{"compound": "Fe6C3N2", "space_group": "R-3m", "system": "on the lattice of Al6C3N2", "method": "r2SCAN meta-GGA", "elastic constant C13 [GPa]": 68.99, "elastic constant C33 [GPa]": 162.6, "elastic constant C44 [GPa]": 47.53, "largest spin moment on one atom [μB]": 3.412, "Poisson's ratio (Hill average)": 0.306, "longitudinal speed of sound in a polycrystal [km/s]": 5.550}
{"compound": "IrPt2CoAl4", "space_group": "Cmmm", "method": "SG4", "density of states within about 0.2 eV of the Fermi level [states/eV per atom]": 0.291}
{"compound": "monoclinic Sr₂Pb₂Mg₂P₂BiSb", "space_group": "Cm, No. 8", "system": "lattice fixed to that of Sr₂Ca₂Mg₂P₂BiSb", "method": "DFT (PBEsol)", "mean distance to the nearest neighbour [Å]": 2.800, "mean distance from the Pb site to its first shell of neighbours [Å]": 2.755}
{"compound": "tetragonal KGaSnS₄", "space_group": "I4̄, No. 82", "method": "DFT (PBEsol)", "elastic constant C33 [GPa]": 21.89, "elastic constant C44 [GPa]": 8.73, "Poisson's ratio (Hill average)": 0.275, "longitudinal speed of sound in a polycrystal [km/s]": 3.247, "transverse speed of sound in a polycrystal [km/s]": 1.808, "elastic Debye temperature [K]": 197.9}
{"compound": "Au2InBi3", "space_group": "Amm2", "method": "DFT (PBEsol)", "density of states within about 0.2 eV of the Fermi level [states/eV per atom]": 0.480}
{"compound": "orthorhombic Co₄IrPtNi₂Al₈", "space_group": "Fmm2, No. 42", "method": "r2SCAN meta-GGA", "density of states within about 0.4 eV of the Fermi level [states/eV per atom]": 0.299, "spin polarisation near the Fermi level [%]": 19.60, "largest spin moment on one atom [μB]": 0.964}
{"compound": "K3BiAs6Se12", "space_group": "P-3", "system": "-1% uniaxial strain along [1-100]", "method": "PET-OMAD-S+D3(BJ) (machine-learned potential)", "energy relative to the unstrained cell [meV/atom]": 0.355, "uniaxial stress, positive in tension [GPa]": -0.447}
{"compound": "monoclinic MgCdHg₄Se₂Te₄", "space_group": "C2, No. 5", "method": "evGW0@r2SCAN", "computed band gap [eV]": 2.44}
{"compound": "hexagonal Sc₅Ge₃", "space_group": "P6₃/mcm, No. 193", "system": "+1.6% axial strain in the [11̄00] direction", "method": "r2SCAN+rVV10", "computed band gap [eV]": 0.00}
{"compound": "cubic ZrRh₂Ga", "space_group": "Fm3̄m, No. 225", "method": "PBEsol+DMFT", "computed band gap [eV]": 0.00}
{"compound": "AuCu2In2", "space_group": "I4mm", "method": "HSE06 hybrid DFT", "computed band gap [eV]": 0.00}
{"compound": "monoclinic S₂As₂O₉", "space_group": "P2₁/c, No. 14", "system": "under an applied pressure of 2 GPa", "method": "HSE06+D3(BJ)", "volume [Å³/atom]": 12.7, "measured": "S2As2O9 (P21/c) at ambient pressure: volume = 14.13 Å³/atom (diffraction)"}
{"compound": "orthorhombic BaSr₂Zn₄", "space_group": "Immm, No. 71", "method": "DFT-LDA", "density of states within about 0.2 eV of the Fermi level [states/eV per atom]": 0.756}
{"compound": "chalcopyrite AgAlTe₂", "system": "(100) plane strained biaxially by +3%", "method": "DFT (PBEsol)", "hole mass (harmonic mean over directions) [m_e]": 0.235, "energy relative to the unstrained cell [meV/atom]": 8.222, "mean in-plane stress, positive in tension [GPa]": 1.489}
{"compound": "Ba2Cu2Cd2Te5", "space_group": "P1", "system": "at 1.5 GPa", "method": "DFT (PBEsol)", "hole mass (harmonic mean over directions) [m_e]": 0.359}
{"compound": "monoclinic Hf₂TiIrO₈", "space_group": "C2/m, No. 12", "method": "vdW-DF2", "net magnetic moment [μB/atom]": 0.08}
{"compound": "rhombohedral MnSe₂", "space_group": "R3̄m, No. 166", "method": "r2SCAN+rVV10", "net magnetic moment [μB/atom]": 1.01, "measured": "MnSe2 (P-3m1): saturation moment per atom = 1.3 μB (monolayer, film, approximate, MBE-grown on GaSe-seeded GaAs)"}
{"compound": "hexagonal LiI", "space_group": "P6₃/mmc, No. 194", "method": "PET-OMAD-S+D3(BJ) (machine-learned potential)", "bulk modulus [GPa]": 25, "measured": "LiI (rock salt, Fm-3m): bulk modulus = 18.83 GPa (single crystal, from stiffness constants)"}
{"compound": "monoclinic Sn₄Hg₂S₃Te₃", "space_group": "Pm, No. 6", "method": "PET-OMAD-S (machine-learned potential)", "volume [Å³/atom]": 28.6}
{"compound": "ZrPt2Se6", "space_group": "C2/m", "method": "r2SCAN+D3(BJ)", "mean electron effective mass [m_e]": 0.60}
{"compound": "TiTa2Mo", "space_group": "Immm", "method": "DFT (PBEsol)", "formation energy [eV/atom]": -0.07}
{"compound": "Hf3S4SeTe", "space_group": "P3m1", "system": "+0.8% biaxial strain in the (0001) plane", "method": "r2SCAN+D3(BJ)", "density of states within about 0.2 eV of the Fermi level [states/eV per atom]": 0.190, "energy relative to the unstrained cell [meV/atom]": 0.966, "mean in-plane stress, positive in tension [GPa]": 1.023}
{"compound": "orthorhombic MgZnLa₂Al₂", "space_group": "Immm, No. 71", "method": "HSE06 hybrid DFT", "elastic Debye temperature [K]": 298.5}
{"compound": "SrRu2Pb2", "space_group": "I4/mmm", "method": "DFT-LDA", "remark": "without LO-TO splitting", "highest zone-center phonon frequency [cm-1]": 207}